First-principles data

Compound & Space group & Case & Functional & Result & measured \\
\hline
Bi-I & - & at 6 GPa & GGA-PBE & intraband plasma energy for polarisation parallel to the c axis 2.146 eV & - \\
WCr2B3 & Amm2 & +2% biaxial strain in the (001) plane & GGA-PBE & DOS within ~0.4 eV of E$_F$ 0.670 states/eV per atom; energy relative to the unstrained structure 13.04 meV/atom; average of the two in-plane principal stresses (tension taken as positive) 11.06 GPa & - \\
trigonal ZrSnSe$_4$ & P$\bar{3}$m1, trigonal & - & HSE06@PBE & calculated minimum direct band gap 1.656 eV & - \\
orthorhombic MgZnO$_2$ & Pmn2$_1$, orthorhombic & - & DFT-LDA & calculated minimum direct band gap 1.818 eV & MgZnO2 (alloy, P63mc): band gap = 4.5 eV (film) \\